DFT results

compound; space group; system; theory; remark; result; measured
SnGe4Si; P3m1; neutral antisite Sn on the Ge sublattice (next to 3 Ge and 1 Sn), periodic cell with 24 atoms; DFT (PBEsol); -; "mean outward shift of the defect site's first shell of neighbours 0.109 Å; largest shift of a host atom 0.150 Å"; -
PdSeS; Pca21; (100) surface, 8.5 Å film; PET-MAD-S 1.6 (machine-learned potential); -; surface energy 0.72 J/m2; -
AlInCdO4 (11-20); R3m; d_slab = 6.7 Å; DFT (PBEsol); doubtful: it includes the strain energy of another functional's geometry; surface energy 1.08 J/m2; -
Al2Ga3InP6; P1; -; hybrid DFT (HSE06); -; theoretical band gap 2.33 eV; -
ordered CdS0.2Te0.8 (11-20); R3m; d_slab = 9.2 Å; DFT (PBE); -; electron affinity 4.07 eV; -
ordered Ga0.75Al0.25As; Pm; neutral As vacancy (site 2 of 4), periodic cell with 32 atoms; DFT (PBE); -; "mean outward shift of the defect site's first shell of neighbours -0.196 Å; largest shift of a host atom 0.554 Å"; -
GaInSSe; P63mc; 2D slab, layer count 4; r2SCAN+D3(BJ); doubtful; ionization energy 5.74 eV; -
ZrHf2Lu (11-20); P-6m2; d_slab = 8.1 Å; DFT (PBE); -; density of states within about 0.2 eV of the Fermi level 1.120 states/eV per atom; -
beta-Li3PO4; Pmn21; Si atom occupying a P lattice site, sublattice concentration 1/4; DFT (r2SCAN); -; "net spin moment of the cell 1 μB; largest spin moment on one atom 0.216 μB"; -
Na4K4Si3GeAs8; C2; -; PET-OMAD-S (machine-learned potential); -; bulk modulus 23 GPa; -
TlSr; P4/mmm; K atom occupying a Sr lattice site, +2.4% biaxial strain in the (001) plane, 1/16 doping; DFT (PBEsol); -; "lattice constant a 4.121 Å; lattice constant c 3.905 Å; mean distance from the doped site to its 14 nearest neighbours 3.758 Å; change in volume per atom 0.318 %"; -
CuAu-I Ga0.5Al0.5As; -; -; HSE06+D4; -; theoretical band gap 1.85 eV; -
MoWSSe3; Pmn21; 2D slab, layer count 3; r2SCAN+D3(BJ); -; cleavage energy 0.48 J/m2; -
VMnO4; Cmmm; -; PET-OMat-S (machine-learned potential); -; bulk modulus 203 GPa; -
GeSi3O8; Cmmm; Al substituting for Ge, 1 in 4; DFT (PBEsol); doubtful: it includes the strain energy of another functional's geometry; substitution energy -2.84 eV; -
Ge2N2O (010); Cmc21; d_slab = 11.7 Å; DFT (PBE); -; electron affinity 4.98 eV; -
matlockite-type BaFCl; P4/nmm; neutral Ba vacancy, 24-atom cell, from the pure elements; DFT (r2SCAN); -; formation energy 12.53 eV; -
BiSbSeTe2; C2/m; 2D slab, 1-layer; rSCAN; -; theoretical band gap 1.00 eV; -
FeSe; P4/nmm; 2D slab, layer count 3; rev-vdW-DF2; doubtful; cleavage energy 0.39 J/m2; -
thortveitite-type Sc2Si2O7 (110); -; d_slab = 15.4 Å; DFT (LDA); -; electron affinity 3.62 eV; -
ordered Ba0.5Ca0.5Al4; Cmmm; Cs atom occupying a Ba lattice site, sublattice concentration 1/4; WC; doubtful: it includes the strain energy of another functional's geometry; substitution energy 1.86 eV; -
CsI3; Pnma; Te atom occupying an I lattice site (4-fold site), x_Te = 4.17%; DFT (LDA); -; "theoretical widest gap near the Fermi level 1.155 eV; theoretical gap between filled and empty levels 0.141 eV"; undoped CsI3 (Pnma): band gap 1.79 eV (single crystal)
Al2InScN4; Pm; neutral Li interstitial defect, 32-site supercell, all Δμ = 0 relative to the elemental phases; DFT (PBE); -; formation energy 1.58 eV; -
LiRbO (11-20); P63/mmc; d_slab = 6.8 Å; r2SCAN+rVV10; -; theoretical smallest direct gap 1.352 eV; -